## marcasite-type ruthenium diarsenide, uniaxial strain ε = +1.5% along [010]
SevenNet-0 (machine-learned potential) results
min. optical phonon freq. at Γ (imag. as negative): 65.99 cm-1

## Co<sub>2</sub>TiZrAs<sub>2</sub> (P-4m2)
LDA results
min. optical phonon freq. at Γ (imag. as negative): 144.4 cm-1

## ZrMg<sub>4</sub>N<sub>4</sub> (P-43m), +1.5% (001) biaxial strain
PBE results
min. optical phonon freq. at Γ (imag. as negative): 192.4 cm-1
relative permittivity ε<sub>r</sub> (electronic contribution, averaged over directions): 5.901

## MgSn4SeTe4 (I4mm)
PET-MAD-S 1.6 (machine-learned potential) results
min. optical phonon freq. at Γ (imag. as negative): -69.56 cm-1

## W3Nb2 (Fmmm)
PET-OMAD-S (machine-learned potential) results
min. optical phonon freq. at Γ (imag. as negative): 70.24 cm-1

## 4H-carborundum (P6<sub>3</sub>mc), +1.2% shear deformation between [11-20] and [1-100]
PBEsol results
min. optical phonon freq. at Γ (imag. as negative): 187.6 cm-1
relative permittivity ε<sub>r</sub> (electronic contribution, averaged over directions): 7.211
orientationally averaged refractive index in the long-wavelength limit: 2.685
measured: unstrained SiC (4-layer polytype, P63mc): electronic permittivity = 6.78 (along c, fit to measured refractive indices); unstrained SiC (4H, P63mc): refractive index = 2.7

## KSrCO3F (P-6m2), +1.5% uniaxial strain along [0001]
PBE+D3(BJ)-ATM results
min. optical phonon freq. at Γ (imag. as negative): 76.11 cm-1
relative permittivity ε<sub>r</sub> (electronic contribution, averaged over directions): 2.320
orientationally averaged refractive index in the long-wavelength limit: 1.523
optical birefringence (extraordinary minus ordinary): -0.119
measured: unstrained KSrCO3F (P-6m2): size of the birefringence = 0.1117 (at 532 nm, refractive indices measured at five wavelengths)

## In2GaAlS6 (Cm)
SevenNet-0 (machine-learned potential) results
min. optical phonon freq. at Γ (imag. as negative): 39.63 cm-1

## magnesium germanium nitride (R3m)
PBE results
min. optical phonon freq. at Γ (imag. as negative): 154.4 cm-1

## ZrHfSr<sub>2</sub>O<sub>6</sub> (I4/m)
MACE-MPA-0 (machine-learned potential) results
min. optical phonon freq. at Γ (imag. as negative): -84.95 cm-1

## AlGa<sub>3</sub>Y<sub>2</sub>N<sub>6</sub> (P3m1)
PET-OMat-S (machine-learned potential) results
min. optical phonon freq. at Γ (imag. as negative): -152.5 cm-1

## Al<sub>6</sub>La (Pm-3m)
PBEsol results
min. optical phonon freq. at Γ (imag. as negative): -98.94 cm-1

## Cs2TeCl6 (Fm-3m), on the lattice of Rb2TeCl6
LDA results
min. optical phonon freq. at Γ (imag. as negative): 62.02 cm-1

## cristobalite-like boron orthophosphate
PBEsol results
min. optical phonon freq. at Γ (imag. as negative): 222.9 cm-1

## SnSiGe<sub>2</sub> (P3m1)
r2SCAN results
min. optical phonon freq. at Γ (imag. as negative): 44.65 cm-1

## Nb<sub>2</sub>S<sub>5</sub> (I4/mmm)
PET-OMAD-S (machine-learned potential) results
min. optical phonon freq. at Γ (imag. as negative): -61.45 cm-1

## CaCdF4 (P4/mmm), +1.6% biaxial strain in the (100) plane
PBEsol results
min. optical phonon freq. at Γ (imag. as negative): 111.7 cm-1

## SiO2 (P6322), at 8 GPa
PBE results
remark: doubtful
min. optical phonon freq. at Γ (imag. as negative): -83.63 cm-1

## VGaSr<sub>2</sub>O<sub>6</sub> (Fm-3m)
CHGNet 0.3.0 (machine-learned potential) results
min. optical phonon freq. at Γ (imag. as negative): -103.2 cm-1

## In<sub>2</sub>ScYN<sub>4</sub> (P4/mmm)
PET-OMAD-S (machine-learned potential) results
min. optical phonon freq. at Γ (imag. as negative): 96.64 cm-1

## ZnCdMgO<sub>3</sub> (Cm), +1.5% shear deformation between [010] and [001]
PBEsol results
min. optical phonon freq. at Γ (imag. as negative): 86.19 cm-1

## cadmium(II) chloride, nanosheet, +1.6% equibiaxial in-plane strain
SevenNet-0 (machine-learned potential) results
min. optical phonon freq. at Γ (imag. as negative): 107.1 cm-1

## Mn<sub>2</sub>K<sub>2</sub>RbF<sub>7</sub> (I4/mmm)
PBE results
remark: not the ground state
min. optical phonon freq. at Γ (imag. as negative): 58.69 cm-1

## PdTe2 (P-3m1), at 1.5 GPa
PET-MAD-S 1.6 (machine-learned potential) results
min. optical phonon freq. at Γ (imag. as negative): 76.24 cm-1